First-principles data

compound; symmetry; system; theory; net magnetization [Bohr magnetons per atom]; expt.
SrCo2As4; Fddd; -; GGA-PBE; 0.14; -
WReS3Te; No. 156; -; vdW-DF-cx; 0.00; -
Ba2MnMoO6; No. 225; biaxial ε_∥ = +4.5%, (001) plane; HSE; 0.50; -
Sc2Ni2N3I3; P-6m2; -; r²SCAN; 0.33; -
VNCl; No. 65; at 4 GPa; LDA; 0.13; -
CsCdFeF6; No. 74; -; PBE+U; 0.00; -
Mn2SbBr; R3m; -; GGA-PBEsol; 0.01; -
FeMn2CSn; P4/mmm; -; revPBE; 0.83; -
NiZn2Ta2O8; C2/c; -; PBE+U; 0.15; -
Ti4Co5Ni; P4/mmm; +1% biaxial strain in the (110) plane; r²SCAN; 0.56; -
WVN2; No. 123; keeping the NbVN2 lattice; GGA-PBE; 0.21; -
CoBr2; -; sheet, +1.5% biaxial strain in its plane; HSE; 1.00; -
PdNi3; No. 225; -; GGA-PBE; 0.54; Ni0.75Pd0.25 (alloy, Fm-3m): saturation moment per atom 0.59 μB
CrMnCuGa; No. 99; at 12 GPa; r²SCAN; 0.00; -
LaTiTaNbO8; No. 3; -; r²SCAN; 0.08; -
W3ReSe8; No. 187; -; r²SCAN; 0.08; -
Cu2CoSe3; No. 187; -; HSE; 0.42; -
Mn4O3S3; R32; +3% biaxial strain in the (0001) plane; PBE+D2; 0.00; -
TaVO4; No. 113; -; GGA-PBEsol; 0.33; -
antiperovskite ErRh3C; -; -; LDA; 0.57; -
paramelaconite (Cu4O3); -; biaxial ε_∥ = -1.5%, (001) plane; GGA-PBE; 0.14; -
PtNi5; No. 10; -; GGA-PBE; 0.59; -
Na2SrV2O7; No. 139; -; r²SCAN; 0.00; -
Co3Sn2S2; R-3m; +1% biaxial strain in the (0001) plane; TASK; 0.49; unstrained Co3Sn2S2 (shandite, R-3m): saturation moment per atom 0.13 μB